Computed values

| Crystal | Space group | Case | Method | Remark | Highest-frequency Γ mode without LO–TO splitting [cm⁻¹] | observed |
|---|---|---|---|---|---|---|
| cubic indium phosphide | F-43m | +2.4% strain applied along the [001] axis | rSCAN | without LO-TO splitting | 296 | unstrained InP (zinc blende (B3), F-43m): highest zone-centre phonon = 306.9 cm⁻¹ (confocal micro-Raman) |
| LiZnF3 | Pm-3m | - | r2SCAN | without LO-TO splitting | 716 | - |
| TiV | P-6m2 | - | MACE-MPA-0 (machine-learned potential) | without LO-TO splitting | 107 | - |
| B2 LiMg | Pm-3m | at 1.5 GPa | PBE | without LO-TO splitting | 338 | - |
| MgCo2Sn2S2 | C2/m | - | PET-OMat-S (machine-learned potential) | without LO-TO splitting | 462 | - |
| Cs2TaBiS6 | Fm-3m | - | PET-OMAD-S (machine-learned potential) | without LO-TO splitting | 409 | - |
| In3GaAl2P6 | P3m1 | - | LDA | without LO-TO splitting | 455 | - |
| Cd2SSe | P-4m2 | - | PBE | without LO-TO splitting | 241 | - |
| NbP | P-6m2 | -2.25% biaxial strain in the (10-10) plane | optB88-vdW | without LO-TO splitting | 379 | unstrained NbP (I41md): highest zone-centre phonon = 391 cm⁻¹ (single crystal, Raman at room temperature) |
| GaAlNP | P3m1 | pressurized to 3 GPa | PET-OMat-S (machine-learned potential) | without LO-TO splitting | 693 | - |
| WS2 (tungsten disulfide) | P63/mmc | +1.5% strain applied along the [1-100] axis | PBE+D3(BJ) | without LO-TO splitting | 436 | unstrained WS2 (P63/mmc): highest zone-centre phonon = 438.3 cm⁻¹ (powder, 300 K, infrared reflectance) |
| GeSi3 | R3m | under biaxial strain of -1.2% in the (0001) plane | GFN1-xTB (tight binding) | without LO-TO splitting | 461 | Si0.75Ge0.25 (diamond-type random alloy, Fd-3m): highest zone-centre phonon = 502 cm⁻¹ (film, 300 K, Raman scattering) |
| graphite (carbon) | P63/mmc | under biaxial strain of -1.6% in the (0001) plane | GFN1-xTB (tight binding) | without LO-TO splitting | 1609 | unstrained C (hexagonal graphite, P63/mmc): highest zone-centre phonon = 1588 cm⁻¹ (infrared spectroscopy) |
| SnS (tin monosulfide) | Pnma | under uniaxial strain of +2% in the [001] direction, other dimensions fixed | SevenNet-l3i5 (machine-learned potential) | without LO-TO splitting | 265 | - |
| EuLiO2 | R-3m | - | SevenNet-l3i5 (machine-learned potential) | without LO-TO splitting | 754 | - |
| glaserite-type K3NaCr2O8 | - | - | PBE | without LO-TO splitting | 959 | highest zone-centre phonon = 943.5 cm⁻¹ (powder, 297 K, infrared absorption) |
| MgZnF4 | Cmmm | - | LDA | without LO-TO splitting | 551 | - |
| TaMoN | P3m1 | - | SevenNet-l3i5 (machine-learned potential) | without LO-TO splitting | 506 | - |
| KNaSe | F-43m | lattice fixed to that of RbNaSe | SCAN | without LO-TO splitting | 142 | - |
| WTeS6 | P4/mmm | - | PET-MAD-S 1.6 (machine-learned potential) | without LO-TO splitting | 410 | - |
| Ba2ZrPbO6 | P4/mmm | - | SevenNet-0 (machine-learned potential) | without LO-TO splitting | 677 | - |
| PbBrI | - | atomically thin sheet | MACE-MPA-0 (machine-learned potential) | without LO-TO splitting | 131 | - |
| MoSeTe | - | atomically thin sheet, +1.2% equibiaxial in-plane strain | MACE-MPA-0 (machine-learned potential) | without LO-TO splitting | 299 | - |
| MgCdSe2 | R3m | - | PBE | without LO-TO splitting | 270 | - |
| GaAlN2 | P3m1 | under biaxial strain of +2% in the (0001) plane | PBEsol | without LO-TO splitting | 685 | - |
| Ta3Mo5 | Pmmm | - | EAM (force field) | without LO-TO splitting | 249 | - |
| NbAl5 | P6322 | -0.8% strain applied along the [0001] axis | PET-MAD-S 1.6 (machine-learned potential) | without LO-TO splitting | 369 | - |
| Sc5NiN6 | P-3m1 | - | PET-OMat-S (machine-learned potential) | without LO-TO splitting | 622 | - |
| ScIn2AlO6 | Cm | - | MACE-MPA-0 (machine-learned potential) | without LO-TO splitting | 689 | - |
| NiAg2 | Immm | - | MACE-MPA-0 (machine-learned potential) | without LO-TO splitting | 168 | - |
| KTlBr2 | P-3m1 | - | PBEsol | without LO-TO splitting | 127 | - |
| CoCl2 | - | sheet, +0.75% uniaxial strain along a shortest lattice vector | PBEsol | without LO-TO splitting | 267 | - |